Simulation summary

Cs2Cd3F8 [C2/m]
functional: HSE06
computed energy gap: 5.81 eV

PdTcBr6 [No. 12]
functional: HSE06
computed energy gap: 1.72 eV

Mn4As3P [No. 25]
functional: r²SCAN
computed energy gap: 0.00 eV

Cr2MoSiO6 [No. 1]
functional: r2SCAN+U
computed energy gap: 0.91 eV

SrB2S4 [No. 14]
functional: HSE06
computed energy gap: 3.82 eV

KGaMo2O8 [No. 15]
functional: HSE06
computed energy gap: 5.38 eV

Rb10Au4O3 [No. 139]
functional: r²SCAN
computed energy gap: 0.38 eV

Li2Pb3NpSe6 [No. 12]
functional: HSE06
computed energy gap: 1.48 eV

Rh2HfSn [I4/mmm]
functional: r²SCAN
computed energy gap: 0.00 eV

MoO3 [No. 63]
functional: HSE06
computed energy gap: 1.10 eV
experiment: MoO3 (Pnma): optical gap 3.1 eV (commercial sample, approximate, optical absorption edge)

Na5Li4Ti5O14 [No. 1]
functional: r2SCAN+U
computed energy gap: 1.01 eV

Ba4SrTe5 [No. 166]
functional: HSE06
computed energy gap: 2.29 eV

Li3Mn2Br8 [No. 12]
functional: r2SCAN+U+rVV10
computed energy gap: 0.00 eV

CH4S [No. 15]
functional: r2SCAN+rVV10
computed energy gap: 0.00 eV

AlW2MoO8 [No. 13]
functional: HSE06
computed energy gap: 1.55 eV

La2PdCu2 [No. 12]
functional: r²SCAN
computed energy gap: 0.00 eV

La3SbO7 [No. 2]
functional: HSE06
computed energy gap: 4.80 eV

CsTl2SeF [P21/m]
functional: HSE06
computed energy gap: 1.47 eV

YInSe2 [R-3m]
functional: HSE06
computed energy gap: 1.17 eV

KTaN2 [I-42d]
functional: r²SCAN
computed energy gap: 3.07 eV
experiment: KTaN2 (Pbca): band gap 2.5 eV (powder, diffuse reflectance)

YFeCuSi2 [No. 119]
functional: r²SCAN
computed energy gap: 0.00 eV

La13Zn2 [No. 2]
functional: r²SCAN
computed energy gap: 0.00 eV

C14H12MnNO3 [No. 2]
functional: HSE06
computed energy gap: 3.87 eV

Ni5Ge2 [No. 185]
functional: r²SCAN
computed energy gap: 0.00 eV